Crystal & Symmetry & Case & Method & Remark & Average volume per atom [Å^3/atom] & expt. \\
\hline
w-boron nitride & - & (0001) biaxial strain, ε = -0.75% & DFT-PBEsol & - & 5.8 & unstrained BN (F-43m): volume = 5.91 Å³/atom (diffraction) \\
In₂GaAlS₆ & P6̄m2 & at 3 gigapascals & PET-MAD-S 1.6+D3(BJ) (machine-learned potential) & - & 20.0 & - \\
CuBr2 & C2/m & at 3 GPa & DFT (LDA) & - & 20.7 & CuBr2 (C2/m) at ambient pressure: volume = 25.58 Å³/atom (293 K, diffraction) \\
Cd₃HgS₄ & P3m1 & uniaxial [112̄0] strain of -1% & Stillinger-Weber (force field) & - & 24.8 & - \\
monoclinic InGaO₃ & C2/m & - & DFT-PBEsol & - & 12.4 & InGaO3 (P63/mmc): volume = 11.42 Å³/atom (diffraction) \\
VGeAl & Fdd2 & - & SevenNet-l3i5 (machine-learned potential) & - & 14.6 & - \\
Ge3C & P21/m & - & DFT-r2SCAN & - & 17.5 & - \\
BST50 (BaSrTi₂O₆) & P4mm & - & rigid-ion Morse (force field) & doubtful & 12.4 & - \\
Ga₄NPAs₂ & R3m & - & PET-OMat-S (machine-learned potential) & - & 19.9 & - \\
HfWO₄ & Pmn2₁ & (001) biaxial strain, ε = +2.4% & DFT-PBE & - & 12.4 & - \\
titania (TiO₂) & P6₃/mmc & - & DFT-PBEsol & - & 24.0 & TiO2 (P42/mnm): volume = 10.39 Å³/atom (diffraction) \\
tantalum diarsenide (TaAs₂) & C2/m & - & DFT-PBE & - & 18.3 & - \\
ZrSi4C5 & R3m & - & DFT-PBE & - & 11.6 & - \\
Nb2AsP & Imm2 & +1% biaxial strain in the (100) plane & DFT-PBEsol & - & 16.5 & - \\
Pb₂TeO₅ & C2/m & - & SevenNet-l3i5 (machine-learned potential) & - & 18.6 & Pb2TeO5 (Cc): volume = 14.62 Å³/atom (diffraction) \\
HgZnTe₂ & P3m1 & - & PBE+D3 & - & 31.5 & - \\
Zr₆SiGeO₁₆ & C2 & - & MACE-MPA-0 (machine-learned potential) & - & 11.3 & - \\
Sr2ZrRuO6 & C2/m & - & DFT-PBE & - & 13.3 & - \\
B₃PSb₂ & P3m1 & (0001) biaxial strain, ε = +1% & DFT-PBEsol & - & 16.0 & - \\
B2 ruthenium aluminide & Pm3̄m & (001) biaxial strain, ε = +1.2% & MACE-MPA-0 (machine-learned potential) & - & 13.9 & unstrained RuAl (Pm-3m): volume = 13.39 Å³/atom (diffraction) \\
SiSn & Pmma & -1% uniaxial strain along [010] & GFN1-xTB (tight binding) & - & 26.8 & - \\
tin monotelluride (SnTe) & Cmcm & - & rev-vdW-DF2 & - & 31.8 & SnTe (Fm-3m): volume = 31.55 Å³/atom (diffraction) \\
CaZrPd₄Bi₂ & R3̄m & (0001) biaxial strain, ε = +1.5% & DFT-PBEsol & - & 20.0 & - \\
HfMoO₅ & Pm & - & PET-MAD-S 1.6 (machine-learned potential) & - & 13.5 & - \\